Al2O3 [Pna21]
functional: HSE06@PBE
calculated smallest direct gap: 6.713 eV
observed: Al2O3 (α, R-3c): band gap = 8.7 eV (single crystal)

BN [No. 194]
functional: GFN1-xTB (tight binding)
shear modulus (Hill average): 79.68 GPa
Young's modulus (Hill average): 197.6 GPa
energy relative to the R3m structure: -0.32 meV/atom
Poisson's ratio (Hill average): 0.240
observed: Young's modulus = 84 GPa (hexagonal, ceramic, hot-pressed, parallel direction), Poisson's ratio = 0.23 (hexagonal); BN (cubic, F-43m): shear modulus = 409 GPa (isotropic average)

ordered Mg0.375Zn0.625O [No. 6]
functional: PBE
formation energy: -1.87 eV per atom

MgLuIn3Tl3 [P-4m2], +0.5% biaxial strain in the (001) plane
functional: PBEsol
lattice constant a: 4.562 Å
lattice constant c: 9.487 Å
density: 9.729 g/cm³
mean distance to the nearest neighbour: 3.226 Å
shortest distance from Tl to its first shell of neighbours: 3.226 Å
longest distance from Tl to its first shell of neighbours: 3.321 Å

ordered Mg0.5Zn0.5GeO3 [No. 146]
functional: rigid-ion Morse (force field)
bulk modulus: 189 GPa

HfSnGe2O8 [Cmm2], +0.75% biaxial strain in the (001) plane
functional: MACE-MPA-0+D3(BJ) (machine-learned potential)
volume: 11.1 Å³ per atom

R8 Si [R-3], +2% biaxial strain in the (0001) plane, other dimensions held
functional: SCC-DFTB (tight binding)
energy relative to the unstrained cell: 11.03 meV/atom
mean in-plane stress, positive in tension: 4.657 GPa

Ti8Si5Ge3 [C2/m]
functional: optB88-vdW
formation energy: -0.41 eV per atom

TlSbZr2O6 [Amm2]
functional: PBEsol
calculated smallest direct gap: 2.638 eV

ordered Ge0.25Si0.75 [No. 156]
functional: PBEsol
elastic constant C33: 200.9 GPa
elastic constant C44: 46.13 GPa
Poisson's ratio (Hill average): 0.226
Vickers hardness (empirical estimate): 8.875 GPa
longitudinal speed of sound in a polycrystal: 7.247 km/s
transverse speed of sound in a polycrystal: 4.314 km/s

Ru3Cu [No. 187]
functional: BLYP
density of states within about 0.2 eV of the Fermi level: 0.733 states/eV per atom
mean Fermi velocity: 5.187 10⁵ m/s

CaSn2ZnO4 [P4mm]
functional: r²SCAN+rVV10
hole mass (harmonic mean over directions): 0.926 m_e

Pb2SnSe3 [No. 164]
functional: HSEsol
calculated smallest direct gap: 0.409 eV
observed: Pb2SnSe3 (alloy, Fm-3m): band gap = 0.1 eV (film, doped, 2 K, infrared Landau-level magneto-spectroscopy)

MnPC [No. 25], at the lattice parameters of RePC
functional: PBE
net magnetic moment: 1.15 μB per atom

YAl3O6 [No. 12], -2.4% biaxial strain parallel to (001)
functional: vdW-DF-cx
mean electron effective mass: 0.43 electron masses

ordered W0.5Mo0.5Co3 [No. 187], +1.8% shear deformation between [1-100] and [0001]
functional: PBEsol
calculated band gap: 0.00 eV

ordered Ga0.875Al0.125N [No. 156]
functional: PW91
remark: doubtful: it includes the strain energy of another functional's geometry
formation energy: -0.52 eV per atom

Hf2CSi [Pmc21]
functional: PET-OMAD-S (machine-learned potential)
bulk modulus: 191 GPa

LuAl3O6 [No. 146]
functional: PBEsol
remark: without LO-TO splitting
highest zone-center phonon frequency: 730 cm⁻¹

ordered Ga0.5Al0.5Sb0.75P0.25 [No. 156], -1.5% biaxial strain parallel to (0001)
functional: PBE
remark: doubtful: it includes the strain energy of another functional's geometry
energy relative to the unstrained cell: 12.86 meV/atom

ordered Ba0.5Sr0.5TiO3 [No. 123], +1.6% strain along [001], no Poisson relaxation
functional: PBE
mean distance to the nearest neighbour: 2.157 Å
shortest distance from Ti to its first shell of neighbours: 1.976 Å
longest distance from Ti to its first shell of neighbours: 2.069 Å

RuCoNiSi6 [No. 156]
functional: MACE-MPA-0 (machine-learned potential)
lowest optical phonon at the zone centre (negative if imaginary): 71.96 cm⁻¹

ordered BeZnSe0.5S0.5Te [No. 156]
functional: HSE06
calculated smallest direct gap: 1.890 eV

Ta2NbN3 [R32]
functional: LDA
calculated band gap: 0.00 eV

galena (PbS) [Fm-3m]
functional: PW91
remark: without LO-TO splitting
highest zone-center phonon frequency: 40 cm⁻¹
observed: highest zone-centre phonon = 65 cm⁻¹ (at 300 K)

ordered Pt2Ge0.5Si0.5 [No. 31]
functional: LAK
remark: doubtful: it includes the strain energy of another functional's geometry
formation energy: -0.46 eV per atom

ordered Ta0.5Nb0.5P [No. 44], -1% uniaxial deformation along [100]
functional: r2SCAN
energy relative to the unstrained cell: 1.193 meV/atom
uniaxial stress, positive in tension: -2.469 GPa

CdS [F-43m], on the lattice of CdSe
functional: LDA
shear modulus (Hill average): 19.70 GPa
Young's modulus (Hill average): 50.45 GPa
elastic constant C11: 54.35 GPa
elastic constant C12: 30.19 GPa
elastic constant C44: 27.36 GPa
observed: unstrained CdS (P63mc): Young's modulus = 41 GPa (polycrystal, 298 K); unstrained CdS (hexagonal, P63mc): shear modulus = 15 GPa (293 K, polycrystal average from single-crystal data)

paraguanajuatite (Bi2Se3)
functional: PET-OMAD-S+D3(BJ) (machine-learned potential)
volume: 26.6 Å³ per atom
observed: volume = 28.38 Å³/atom (diffraction)

BaGa2Al2 [No. 12]
functional: rVV10
calculated band gap: 0.00 eV

RuPd [No. 123], at the lattice parameters of MnPd
functional: LDA (VWN)
density of states within about 0.4 eV of the Fermi level: 1.473 states/eV per atom

PbBr2 [P42/mnm], -1% biaxial strain in the (001) plane
functional: PBEsol
remark: without LO-TO splitting
highest zone-center phonon frequency: 151 cm⁻¹